Simulation summary

With r²SCANh, we obtain for S$_4$SnZn$_2$ in I$\bar{4}$2m, No. 121 a magnetic moment of 0.00 μB/atom. With DFT-r2SCAN, we obtain for Gd(OH)3 in P63/m a magnetic moment of 0.00 μB/atom. As measured, Gd(OH)3 (P63/m) has a saturation moment per atom of 0.9986 μB (powder, in a saturating field, 2 K, SQUID magnetisation). Calculations on AlNaTe$_2$ in I4/mcm, No. 140 with DFT-HSE06 yield a magnetic moment of 0.00 μB/atom. With vdW-DF3-opt2, we obtain for Ta3Se2 in I4/mmm a magnetic moment of 0.00 μB/atom. Calculations on NiCd in Fd-3m with DFT-r2SCAN yield a magnetic moment of 0.23 μB/atom. With DFT-PBEsol, we obtain for Co$_2$CuNi$_4$ in R$\bar{3}$m, No. 166 (remark: the magnetic order is undecided) a magnetic moment of 0.81 μB/atom. Calculations on ZnIn3AsSe4 in P1 with DFT-HSE06 yield a magnetic moment of 0.00 μB/atom. With DFT-r2SCAN, we obtain for Ca3CdTe4 in P-43m a magnetic moment of 0.00 μB/atom. Calculations on B$_3$Ge$_2$Ni$_8$ in Pmmn, No. 59 with r²SCAN+rVV10 yield a magnetic moment of 0.00 μB/atom. With DFT-r2SCAN, we obtain for CsCuMgS$_2$ in I$\bar{4}$m2, No. 119 a magnetic moment of 0.00 μB/atom. With r²SCAN+rVV10, we obtain for Janus SSeSn in P3m1, No. 156 a magnetic moment of 0.00 μB/atom. With DFT-r2SCAN, we obtain for TiAlGe in Cmcm a magnetic moment of 0.00 μB/atom. Calculations on B$_8$UY in Cmmm, No. 65 with DFT-r2SCAN yield a magnetic moment of 0.00 μB/atom. With r²SCAN+U, we obtain for La2ZnNiO6 in R-3 a magnetic moment of 0.00 μB/atom. With r²SCAN+rVV10, we obtain for SrAuIn in Pnma a magnetic moment of 0.00 μB/atom. Calculations on MgNiBr4 in C2/m with r²SCAN+rVV10 yield a magnetic moment of 0.00 μB/atom. Calculations on BaLa2O2 in P3m1 with DFT-r2SCAN yield a magnetic moment of 0.00 μB/atom. Calculations on CdO$_4$Ra$_3$ in R$\bar{3}$c, No. 167 with DFT-r2SCAN yield a magnetic moment of 0.00 μB/atom. With r²SCAN+rVV10, we obtain for Bi$_6$MoO$_{12}$ in R$\bar{3}$, No. 148 a magnetic moment of 0.00 μB/atom. Calculations on Ga$_3$KMg$_5$ in Cmcm, No. 63 with DFT-r2SCAN yield a magnetic moment of 0.00 μB/atom. Calculations on La$_5$NiPb$_3$ in P6$_3$/mcm, No. 193 with DFT-r2SCAN (remark: the magnetic order is undecided) yield a magnetic moment of 0.08 μB/atom. Calculations on SrAg2GeS4 in I-42m with DFT-r2SCAN yield a magnetic moment of 0.00 μB/atom. Calculations on B$_6$MoTi$_2$ in P6/mmm, No. 191 with DFT-r2SCAN yield a magnetic moment of 0.00 μB/atom. With DFT-r2SCAN, we obtain for Ba$_3$BrO$_2$ in P2$_1$/m, No. 11 a magnetic moment of 0.00 μB/atom. Calculations on InMg$_2$N in P6$_3$/mmc, No. 194 with DFT-HSE06 yield a magnetic moment of 0.00 μB/atom. With DFT-r2SCAN, we obtain for Co4Pt5 in I4/mmm a magnetic moment of 1.12 μB/atom. With r²SCAN+rVV10, we obtain for BiScSe$_3$ in P2$_1$/m, No. 11 a magnetic moment of 0.00 μB/atom. Calculations on P$_2$S$_6$Sn in R3, No. 146 with vdW-DF-cx yield a magnetic moment of 0.00 μB/atom. With DFT-r2SCAN, we obtain for Ga$_5$Mo$_2$ in P4/mbm, No. 127 a magnetic moment of 0.00 μB/atom. Calculations on Cu2MgGeTe4 in I-4 with DFT-r2SCAN yield a magnetic moment of 0.00 μB/atom. Calculations on low-barium disilicate with DFT-r2SCAN yield a magnetic moment of 0.00 μB/atom. Calculations on Ge$_3$V$_5$ in P6$_3$/mcm, No. 193 with r²SCAN+rVV10 (remark: the magnetic order is undecided) yield a magnetic moment of 0.19 μB/atom.